DFT results

With PBE, we obtain for Fe2CoNi (P4/mmm) an enthalpy of formation of 0.00 eV atom⁻¹.

Calculations on a neutral O vacancy (VO) (next to 1 Si) in ordered ZrGe₀.₅Si₀.₅O₄ (#82) (relative to the pure elements, supercell of 24 atoms) with PBEsol yield a formation enthalpy of 5.73 eV.

With TPSS, we obtain for ordered NbW₀.₅Mo₀.₅S₄ (#156) (remark: doubtful: it includes the strain energy of another functional's geometry) an enthalpy of formation of -0.89 eV atom⁻¹.

Calculations on a neutral Mg antisite on the Al site (MgAl) in MgInAlO₄ (#160) (relative to the pure elements, supercell of 28 atoms) with PBEsol yield a formation enthalpy of 3.08 eV.

Calculations on niobium(IV) carbide (110) (#216) (t_film = 10.3 Å) with revPBE (remark: doubtful: it includes the strain energy of another functional's geometry) yield a γ_surf of 1.81 J m-2. As measured, NbC (Fm-3m) has a mean surface energy of 2.35 J/m².

Calculations on Th₃Co₃Sn₂Pb (#38) with PBEsol yield a D(E) averaged from about 0.4 eV below to about 0.4 eV above EF of 0.521 states/eV per atom and an excess enthalpy over a mechanical mixture of P6̄2m ThCoSn and P6̄2m ThCoPb of -3.194 meV/atom.

Calculations on a neutral Si vacancy (VSi) (site 2 of 3) in ordered Ge₀.₃₇₅Si₀.₆₂₅ (#15) (32-atom cell, Si-rich growth conditions) with PBEsol (remark: doubtful: it includes the strain energy of another functional's geometry) yield a formation enthalpy of 3.17 eV.

Calculations on wurtzite aluminium arsenide (101̄0) (#186) (t_film = 3.5 Å) with PET-OMAD-S (machine-learned potential) yield a γ_surf of 0.64 J m-2.

Calculations on As substituting for P in LaIrP (I41md) (1 in 10) with PBE (remark: doubtful: it includes the strain energy of another functional's geometry) yield an energy of substitution of 0.43 eV.

Calculations on GaAl₂ (001) (#71) (t_film = 8.7 Å) with r2SCAN yield a calculated band gap of 0.00 eV.

Calculations on a slab cut parallel to the (110) plane of cadmium(II) selenide (thickness of about 9 Å, with substitution of the outermost Se by Te) with PW91 yield a calculated Eg^dir of 1.358 eV.

Calculations on the (001) surface of B20 CoSi (P213) (6.6 Å film) with SevenNet-0+D3(BJ) (machine-learned potential) yield a γ_surf of 2.10 J m-2.

Calculations on Li₂PdO₂ (010) (#71) (t_film = 3.8 Å) with PBEsol yield a calculated Eg^dir of 1.560 eV.

With PBEsol, we obtain for Cs₂MnH₆ (#225) a magnetic moment per atom of 0.33 Bohr magnetons per atom.

Calculations on BaMg₂Pb₂ (100) (#129) (t_film = 9.9 Å) with PBE yield a D(E) averaged from about 0.2 eV below to about 0.2 eV above EF of 0.372 states/eV per atom.

With LDA, we obtain for a Bi dopant on a Nb site (BiNb) in NbMoS₄ (#51) (on 1 of 4 sublattice sites) (remark: doubtful: it includes the strain energy of another functional's geometry) an energy of substitution of 6.03 eV.

With PBEsol, we obtain for a neutral Ga vacancy (VGa) (site 5 of 6) in Ga₆PAs₂Sb₃ (#6) (relative to the pure elements, supercell of 24 atoms) (remark: doubtful) a formation enthalpy of 1.62 eV.

With LDA, we obtain for cubic sodium tetrathioantimonate (001) (t_film = 14.2 Å) (remark: doubtful: it includes the strain energy of another functional's geometry) a γ_surf of 0.41 J m-2.

With PBE, we obtain for the (110) surface of alpha-SnS (Pnma) (3.8 Å film) a γ_surf of 0.20 J m-2.

Calculations on an atomically thin sheet of LiBiCl₄ (#12) (2-layer stack) with PBE+D3(BJ) yield a cleavage energy of 0.19 J m-2.

With PBE+D4, we obtain for magnesia (001) (t_film = 4.3 Å) an E_vac − E_CBM of 1.83 eV. When MgO (Fm-3m) is measured, the electron affinity is 1 eV.

Calculations on a sheet of TiS2 (P63/mmc) (4 layers) with HSE06 yield a calculated band gap of 0.92 eV. Measurements on TiS2 (P-3m1) find a band gap of 1.0 eV (film, 1 layer, ARPES).

With PBE, we obtain for a sheet of PtPdS4 an E_vac − E_CBM of 4.97 eV.

Calculations on LiCa₃MgB₃N₆ (#166) with PBEsol yield a polycrystalline transverse sound velocity of 4.285 km s⁻¹ and a Debye temperature from elastic constants of 624.2 K.